Computed values

Compound; Symmetry; Theory; Atomic volume [Å3/atom]; lab value
Co1 Cr1 Lu2 O6; P2₁/c, No. 14; r²SCAN+U; 10.3; -
K2 Sn1 Te5; I4/mcm, No. 140; r²SCAN+rVV10; 34.4; -
Cu1 F6 Pb2; Cmce, No. 64; DFT-r2SCAN; 13.7; -
Ag2 Te4 W1; I-42m, No. 121; r²SCAN+rVV10; 31.2; -
CaPt2Al; R-3m; DFT-PBE; 18.4; -
Na3LiBi2; P321; DFT-r2SCAN; 27.3; -
Ag3 Rb3 Sb2; R-3m, No. 166; DFT-r2SCAN; 34.0; -
Br2 Cd1; R-3m, No. 166; HSE06+D3; 32.7; -
N2 Si1 Sr1; I-42d, No. 122; DFT-r2SCAN; 13.1; N2 Si1 Sr1 (P21/c): volume 13.81 Å³/atom (diffraction)
NiFe3O6; Cm; r²SCAN+U; 10.9; -
Li5 O8 V3; P2/m, No. 10; r²SCAN+U; 8.6; -
LaYCu2Te4; C2/m; DFT-PBEsol; 27.2; -
ZrNi2Be3; P6/mmm; DFT-r2SCAN; 11.3; -
GdRu3Si2; P6/mmm; DFT-r2SCAN; 16.1; -
La3CdMn4O12; R-3c; r²SCAN+U; 11.7; -
B1 Cd1 Cu1 S3; Cc, No. 9; HSEsol; 16.8; -